Calculated properties

| compound | symmetry | system | functional | remark | result | lab value |
|---|---|---|---|---|---|---|
| InGaN2 | P3m1 | -1% biaxial strain in the (0001) plane | GGA-PBEsol | - | volume 13.2 Å³ per atom | - |
| cubic aluminum phosphide | - | - | r²SCAN | - | volume 20.6 Å³ per atom | - |
| ZrSc₅N₆ | #12 | - | GGA-PBEsol | - | average DOS within approximately ±0.4 eV of the Fermi level 0.126 states/eV per atom | - |
| Zn₂PI | - | sheet | GGA-PBEsol | - | calculated E_g 1.13 eV | - |
| SnBi₂Te₄ | #66 | - | PET-OMAD-S (machine-learned potential) | - | volume 33.9 Å³ per atom | - |
| Ge₄SSeTe₂ | #6 | -0.8% biaxial strain in the (001) plane | GW (G₀W₀@PBE) | - | calculated direct band gap 0.928 eV | - |
| Cs₂PdBr₃Cl | #38 | - | SevenNet-l3i5 (machine-learned potential) | - | G_H 4.61 GPa; Young's modulus (Voigt–Reuss–Hill average) 11.86 GPa; VRH Poisson's ratio 0.288; v_L (polycrystal) 2.089 km/s; S-wave velocity of the polycrystalline material 1.139 km/s; Debye temperature from elastic constants 107.8 K | - |
| ordered Ge₀.₂₅Si₀.₇₅O₂ | #65 | +3% biaxial strain in the (010) plane | GGA-PBE | - | strain energy 32.90 meV/atom; ⟨σ_∥⟩ (tension positive) 19.50 GPa | - |
| Ag2TaNbO6 | C2 | - | SevenNet-l3i5 (machine-learned potential) | without LO-TO splitting | highest-frequency Γ mode without LO–TO splitting 730 1/cm | - |
| ordered Sn₀.₅Ge₀.₂₅Si₀.₂₅ | #156 | at 3 GPa | RPBE | without LO-TO splitting | highest-frequency Γ mode without LO–TO splitting 340 1/cm | - |
| hafnium germanate (HfGeO₄) | #166 | - | GGA-PBEsol | - | effective mass of electrons 0.37 m_e | - |
| NiRuCl6 | C2 | - | PBE+D3(BJ) | - | magnetic moment per atom 0.00 Bohr magnetons per atom | - |
| NiAg | #166 | +1.5% uniaxial strain along [0001], other dimensions held | WC | doubtful | average DOS within approximately ±0.2 eV of the Fermi level 1.036 states/eV per atom | - |
| HfTi₅N₆ | #12 | +0.8% biaxial strain in the (010) plane | RPBE | - | calculated E_g 0.00 eV | - |
| GeSb2Se2Te2 | R-3m | at 2 GPa | GGA-PBEsol | - | a-axis length 4.059 angstrom; unit cell dimension c 37.11 angstrom; ρ 6.861 g/cc; average distance from each atom to its closest neighbor 2.855 angstrom; shortest Te nearest-neighbour distance 2.858 angstrom; maximum first-shell bond length around tellurium 3.058 angstrom | - |
| InB3N3P | P3m1 | - | PBE+D3 | - | average DOS within approximately ±0.2 eV of the Fermi level 0.254 states/eV per atom | - |
| CaOsO₂S | #123 | - | GGA-PBE | - | average DOS within approximately ±0.2 eV of the Fermi level 0.420 states/eV per atom | - |
| hexagonal close-packed iridium | - | - | PET-OMat-S (machine-learned potential) | - | G_H 121.7 GPa; Young's modulus (Voigt–Reuss–Hill average) 325.6 GPa; total energy with respect to the face-centered cubic phase 80.99 meV/atom; VRH Poisson's ratio 0.338; v_L (polycrystal) 4.765 km/s; S-wave velocity of the polycrystalline material 2.356 km/s | Ir (Fm-3m): Young's modulus 524 GPa (annealed), Poisson's ratio 0.26, longitudinal speed of sound 5285 m/s (polycrystal, 293 K); Ir (fcc, Fm-3m): shear modulus 209 GPa, transverse speed of sound 3050 m/s |
| ErBi₂O₄Cl | #123 | - | HSE | - | max. atomic spin moment m_s 2.970 μ_B | - |
| monoclinic tungsten trioxide | #14 | - | GGA-PBE | doubtful | direction-averaged hole mass m_h (harmonic mean) 1.712 m_e | - |
| B1 sodium fluoride | - | - | PBE+SOC | - | calculated E_g 6.49 eV | band gap 11.5 eV (approximate) |
| zirconium dihydride (ZrH₂) | #141 | - | GGA-PBE | - | calculated E_g 0.00 eV | - |
| ferroelectric lithium niobate | - | -0.75% biaxial strain in the (0001) plane | GGA-PBE | doubtful | effective mass of electrons 1.14 m_e | - |
| Pb4SnSe4Te | R3m | - | rev-vdW-DF2 | - | calculated direct band gap 0.263 eV | Pb4SnSe4Te (alloy, Fm-3m): band gap 0.14 eV (300 K, handbook value) |
| lanthanum zirconate pyrochlore | - | - | GGA-PBEsol | - | a-axis length 10.73 angstrom; ρ 6.151 g/cc; average distance from each atom to its closest neighbor 2.156 angstrom | a = 10.793 Å (298 K), density 6 g/cm³ (pyrochlore, theoretical density from XRD lattice parameter, X-ray diffraction) |
| Cd2MgS3 | P3m1 | +3.6% biaxial strain in the (0001) plane | GLLB-SC | - | direction-averaged hole mass m_h (harmonic mean) 0.605 m_e | - |
| Pd₆GeSi₂ | #189 | - | GGA-PBEsol | - | calculated E_g 0.00 eV | - |
| cubic lead hafnate | - | - | r2SCAN+SOC | - | calculated direct band gap 2.648 eV | PbHfO3 (perovskite, Pbam): band gap 3.4 eV (optical measurement) |
| SnSi₂O₆ | #5 | at 3 GPa | HSE06@PBE | - | calculated direct band gap 5.588 eV | - |
| BeHg₃S₃Te | #25 | - | GGA-PBEsol | - | E_f -0.06 eV per atom | - |
| copper diphosphide (CuP₂) | #14 | +2.25% shear strain between [010] and [001] | PW91 | - | calculated direct band gap 0.858 eV | - |
| TiTaNbN₃ | #44 | - | GGA-PBEsol | - | E_f -1.45 eV per atom | - |